| Compound | Symmetry | Case | Method | Remark | Result | measured |
|---|---|---|---|---|---|---|
| KIO3 | R3c | - | HSE06 | - | calculated direct band gap 4.34 eV; volumetric mass density 3.85 g/cc | KIO3 (P1): optical gap = 4.02 eV (single crystal, 298 K, optical absorption edge); KIO3 (monoclinic): density = 3.89 g/cm³ (298 K) |
| LiSnTeI | P4/mmm, #123 | gap: HSE06, wavelength: 589, thickness: 500 | r2SCAN+rVV10 with independent particles and HSE06's gap, where absorption reaches 1 per μm | - | photon energy at α = 1 × 10⁴ cm⁻¹ 0.48 eV | - |
| Ga2HfO4 | P2/m, #10 | - | r²SCAN | - | magnetic moment per atom 0.00 μ_B/atom | - |
| HfAs2O6F2 | P-3, #147 | - | an optimally tuned hybrid (PBE-based) | - | optimally tuned short-range exact-exchange fraction 31.6 %; spread of the WF selected for tuning 1.46 Å² | - |
| Sr2LaAlO5 | I4/mcm | - | r²SCAN | - | calculated direct band gap 3.90 eV | - |
| BiCdO2Br | Cmcm, #63 | - | vdW-DF3-opt2 | - | calculated band gap 1.60 eV | BiCdO2Br (alloy, I4/mmm): band gap = 2.76 eV (nanostructure, diffuse reflectance) |
| K2Ni3S4 | Fddd | - | r²SCAN | - | volumetric mass density 3.39 g/cc; E_hull (compound itself excluded from the hull) -62 meV per atom; cohesive energy per atom 3.92 eV/atom | - |
| KLaHf2S6 | P-31m, #162 | - | r²SCAN | - | modulus of elasticity in shear 11 GPa; Young's modulus E 28 GPa | - |
| RbKBi2O4 | C2, #5 | - | r2SCAN with spin-orbit coupling | - | valence-band-edge spin splitting calculated with r²SCAN 0.000 meV; Rashba parameter at the VBM (r2SCAN) 0.03 eV Å; r2SCAN spin splitting at the conduction band minimum 8 meV; r²SCAN conduction-band-edge Rashba constant 0.12 eV Å; fraction of the CBM spin texture along a single axis (r2SCAN) 86 % | - |
| KCaH3 | Pnma, #62 | - | HSE06 | - | calculated direct band gap 4.53 eV | - |
| Ti5Al2B4 | Immm, #71 | - | r²SCAN | - | modulus of elasticity in shear 142 GPa; Young's modulus E 333 GPa | - |
| Sr2AlRuO6 | Fm-3m | - | r2SCAN+rVV10 | - | volumetric mass density 5.86 g/cc; E_hull (compound itself excluded from the hull) -54 meV per atom; cohesive energy per atom 5.83 eV/atom | - |
| AgMnCl3 | R-3, #148 | - | r2SCAN+U+rVV10 | - | volumetric mass density 4.06 g/cc; E_hull (compound itself excluded from the hull) 20 meV per atom | - |
| NaAlF4 | Cmcm | - | r²SCAN | - | bulk modulus 75 GPa | - |
| EuAgIn | Imm2, #44 | - | r²SCAN | - | formation energy per atom -0.47 eV/atom | - |
| NaUN2 | P63/mmc, #194 | - | a search for the first reaction (r2SCAN), in part estimated by learned potentials | the crystal is unstable | energy released on reaction with ice 1.76 eV per molecule | - |